Computed values

Compound	Symmetry	Case	Method	Atomic volume [Å^3/atom]	measured
Te2AsPSe	C2/m, No. 12	-	r2SCAN+D3(BJ)	25.4	-
MgTe	R-3m, No. 166	uniaxially strained by -2% along [11-20]	r2SCAN+D3(BJ)	32.6	unstrained MgTe (P63mc): volume = 32.42 Å³/atom (diffraction)
Hf2TiSiC4	P3m1, No. 156	-	HSE06	13.8	-
NaZnSO4F	C2/c, No. 15	-	PBEsol	11.7	-
CaLu2O4	Fd-3m, No. 227	-	PBEsol	14.7	CaLu2O4 (Pnma): volume = 13.29 Å³/atom (diffraction)
LiO8	C2/m, No. 12	-	rVV10	10.2	-
Ba2ZnH6	P-3m1, No. 164	(0001) biaxial strain, ε = -1.2%	r2SCAN+D4	12.9	-
LuFBr2	Immm, No. 71	-	HSE06+D3(BJ)	26.7	-
TiMo7	P4/mmm, No. 123	-	N12	15.4	-
Ca3MgN	Pm-3m, No. 221	-	r2SCAN+D3(BJ)	24.6	-
delafossite CuAlO2	R-3m	-	LDA	9.6	volume = 10.04 Å³/atom (diffraction)
Ga4Al4TeSe7	P3m1	-1% uniaxial strain along [11-20]	PET-MAD-S 1.6+D3(BJ) (machine-learned potential)	25.1	-